LDA predicts that ordered Ge₀.₅Si₀.₅O₂ [Cmmm] has a formation enthalpy of -2.53 eV/atom.
r²SCAN predicts that RbTlAg2Te2 [P-3m1] (P-3m1 order with 62% unlike pairs) has a formation enthalpy of -0.51 eV/atom.
DD-RSH-CAM gives K₂Na₂PoS [P4/nmm] a calculated smallest valence-to-conduction band gap at the same k-point of 2.722 eV.
HSE06+D3(BJ) gives C₁₂H₁₂N₂Te₂ [P1̄] (under uniaxial strain of +2.4% in the [001] direction) a calculated smallest valence-to-conduction band gap at the same k-point of 2.125 eV and a directional harmonic mean hole mass ⟨1/m_h*⟩⁻¹ of 1.324 m₀.
LDA predicts that MnGa2Al6 [P-62c] (remark: doubtful: it includes the strain energy of another functional's geometry) has a formation enthalpy of -0.04 eV/atom.
LAK predicts that Tl₂LiAlH₆ [Fm3̄m] has a calculated smallest valence-to-conduction band gap at the same k-point of 2.362 eV.
r²SCAN gives Zr₃Ni₄Sb₂As₂ [I4̄2m] a formation enthalpy of -0.75 eV/atom.
rVV10 gives C₁₆H₁₆N₂Te₄ [P1̄] a V/N of 12.2 Å³ per atom.
rev-vdW-DF2 predicts that Bi₈Te₃ [R3̄m] (under uniaxial strain of -2% in the [0001] direction) has an E_strained − E_unstrained of 1.311 meV atom⁻¹ and an axial stress under uniaxial loading (tensile positive) of -0.606 GPa.
BEEF-vdW gives NaIn₃As₂S₂ [P4̄m2] (remark: doubtful: the gap is so narrow that the bands may be inverted) an effective mass of electrons of 0.04 m₀.
PBEsol gives AgAlO₂ [Pna2₁] (ε_biax = +1% in the (001) plane) a V/N of 12.7 Å³ per atom. As measured, unstrained AgAlO2 (Pna21) has a volume of 12.73 Å³/atom (diffraction).
r²SCAN gives ordered Ga₀.₅Al₀.₅N [Cm] (ε_biax = -2.4% in the (001) plane) a V/N of 10.6 Å³ per atom.